According to hybrid DFT (HSE06), the (110) cubic Fr2Se surface (Fm-3m) (6.0 Å film) has an ionization energy of 3.30 eV. At the DFT (r2SCAN) level, the (100) CrB-type tantalum monoboride surface (9.8 Å film) shows a ⟨d_NN⟩ of 2.089 Å, a film thickness (nucleus to nucleus) of 8.023 Å and a minimum interatomic distance of 1.790 Å. At the DFT (PBEsol) level, CaMgAg5 (I-4m2) shows a Hill-averaged shear modulus G_H of 25.88 GPa, a modulus of elasticity (Hill average) of 69.82 GPa, a second-order elastic constant C11 of 109.0 GPa, a second-order elastic constant C12 of 72.81 GPa, a second-order elastic constant C13 of 47.17 GPa and a second-order elastic constant C33 of 141.4 GPa. At the r²SCAN+rVV10 level, the (001) surface of Ru4Ni (Immm) (19.6 Å film) shows an E_surf of 3.22 J/m^2. According to DFT (r2SCAN), Mg3TiRh4 (R-3m) has a cell length a of 4.365 Å, a unit-cell edge length c of 21.25 Å, a volumetric mass density of 7.562 g cm⁻³, a ⟨d_NN⟩ of 2.624 Å and a minimum interatomic distance of 2.577 Å. At the hybrid DFT (HSE06) level, the (100) surface of HfPd2Cu (I4/mmm) (5.9 Å film) shows a work function Φ of 4.17 eV. According to hybrid DFT (HSE06), indium-site zinc (Zn_In) in orthorhombic BaCu3InS4 (Ama2) (1 in 4) has a theoretical largest gap near E_F of 2.009 eV and a theoretical energy of the lowest unoccupied state relative to the highest occupied state of 0.000 eV. As measured, undoped BaCu3InS4 (Ama2) has a band gap of 2.02 eV (UV-vis diffuse reflectance). According to hybrid DFT (HSE06), tetragonal Y4N3 (I4/mmm) (remark: doubtful: it includes the strain energy of another functional's geometry) has an E_form of -1.52 eV per atom. At the r²SCAN+D3(BJ)+SOC level, the (110) tetragonal Y3Ru2Au surface (P4/mmm) (7.2 Å film) shows a DOS within ~0.2 eV of E_F of 0.983 states/eV per atom. At the rev-vdW-DF2 level, monoclinic PdNb2S3Se3 (Cm) shows a mean atomic volume of 20.6 Å³/atom. At the AM05 level, a neutral tin interstitial (Sn_i) in trigonal V2SnO6 (P-31m) (27-atom cell) shows a DOS within ~0.4 eV of E_F of 0.498 states/eV per atom and an electron spin polarization in an energy window around E_F of 32.40 %. According to DFT (LDA), manganese-site magnesium (Mg_Mn) in β-Mn3Al9Si (1 in 6) (remark: doubtful: the moment doesn't fit the electron count, so bands are partly filled on this k-mesh) has a total magnetic moment per cell of 2.419 Bohr magnetons and a largest local magnetic moment (spin contribution) of 0.695 Bohr magnetons. According to DFT (PBEsol), a neutral silver antisite on the zinc site (Ag_Zn) (next to 12 Zn) in orthorhombic HfAgZn14 (Amm2) (32-atom cell, from the pure elements) has an E_f of -0.17 eV. At the DFT (LDA) level, wolframite indium tantalate (P2/c) shows a theoretical lowest direct bandgap of 3.768 eV. At the B3LYP level, monoclinic Ag2HgSiSe3Te (Cm) shows a theoretical largest gap near E_F of 1.013 eV and a theoretical energy of the lowest unoccupied state relative to the highest occupied state of 1.013 eV. At the DFT (PBEsol) level, barium-site lanthanum (La_Ba) (12-fold site) in rhombohedral Ba4As (R-3m) (1 in 28) shows a DOS within ~0.4 eV of E_F of 1.466 states/eV per atom. At the SevenNet-0 (machine-learned potential) level, the (010) orthorhombic Ta2Nb3Ru surface (Cmmm) (20.4 Å film) shows an E_surf of 2.15 J/m^2. According to DFT (r2SCAN), the neutral barium vacancy (V_Ba) in tetragonal BaFeP (P4/nmm) (24-atom cell) has a DOS within ~0.4 eV of E_F of 0.754 states/eV per atom. According to DFT (PBEsol), orthorhombic Ca2CoCuO4 (Cmmm) has a net spin moment of 0.30 μB per atom. At the BEEF-vdW level, Ti5C2N3 (Immm) shows a theoretical band gap of 0.00 eV. At the DFT (PBEsol) level, a thin (101)-oriented layer of Pd4Ag3 (about 8 Å thick ({771} on the underlying cubic axes), with Zn for the outermost Ag) shows a ⟨d_NN⟩ of 2.638 Å, a thickness d from the bottommost to the topmost atom of 7.465 Å and a minimum distance d_min from a substitution site to any atom in the rest of the slab of 2.508 Å. According to DFT (PBEsol), rhombohedral Cs5AuAs2 (R-3m) has an E_form of -0.41 eV per atom. At the DFT (r2SCAN) level, copper-site nickel (Ni_Cu) (next to 8 Al and 3 Co) in trigonal IrCoCu2Al6 (P3m1) (25% Ni) shows a DOS within ~0.4 eV of E_F of 0.333 states/eV per atom. According to hybrid DFT (HSE06), triclinic CoPt4Cu3 (P1) has a DOS within ~0.4 eV of E_F of 0.394 states/eV per atom, an electron spin polarization in an energy window around E_F of -10.26 % and a largest local magnetic moment (spin contribution) of 2.419 Bohr magnetons. According to PET-MAD-S 1.6 (machine-learned potential), CdC2N2S2 (C2/c) has a Hill-averaged shear modulus G_H of 6.29 GPa, a modulus of elasticity (Hill average) of 16.33 GPa, a Poisson's ratio (Voigt–Reuss–Hill average) of 0.297, a longitudinal sound speed in the polycrystalline material of 2.771 km/s, an aggregate shear-wave velocity V_S of 1.489 km/s and a θ_D from the mean sound velocity of 185.2 K. According to r²SCAN+D4, the neutral nitrogen vacancy (V_N) (site 6 of 7) in monoclinic Al8N7P (Cm) (32-atom cell, from the pure elements) (remark: doubtful: it includes the strain energy of another functional's geometry) has an E_f of 4.69 eV. At the DFT (PBEsol) level, tantalum-site titanium (Ti_Ta) in orthorhombic TaFeSi (Pnma) (1 in 8) shows a DOS within ~0.4 eV of E_F of 0.731 states/eV per atom. At the PET-OMAD-S+D3(BJ) (machine-learned potential) level, orthorhombic Cd4SeTe3 (Amm2) shows a Hill-averaged shear modulus G_H of 12.54 GPa, a modulus of elasticity (Hill average) of 34.56 GPa, a Poisson's ratio (Voigt–Reuss–Hill average) of 0.378, a longitudinal sound speed in the polycrystalline material of 3.257 km/s, an aggregate shear-wave velocity V_S of 1.445 km/s and a θ_D from the mean sound velocity of 153.7 K. At the r²SCAN+D3(BJ)-ATM level, the (100) tetragonal titanium monosulfide surface (I41md) (11.2 Å film) shows an E_surf of 2.23 J/m^2. According to DFT (PBEsol), a neutral zinc antisite on the lanthanum site (Zn_La) (site 1 of 2) in orthorhombic LaZnAl (Imm2) (24-atom cell) (remark: doubtful: the average over energy may be far from the value at the Fermi level itself, and can even change the other way) has a DOS within ~0.4 eV of E_F of 0.555 states/eV per atom. At the vdW-DF3-opt2 level, trigonal Sc2HfIr2 (P-3m1) (remark: doubtful: it includes the strain energy of another functional's geometry) shows an E_form of -0.87 eV per atom. At the r²SCAN+rVV10+SOC level, sulfur-site nitrogen (N_S) in cubic MnNi3S4 (P-43m) (1 in 16) shows an energy of substitution of 1.77 eV.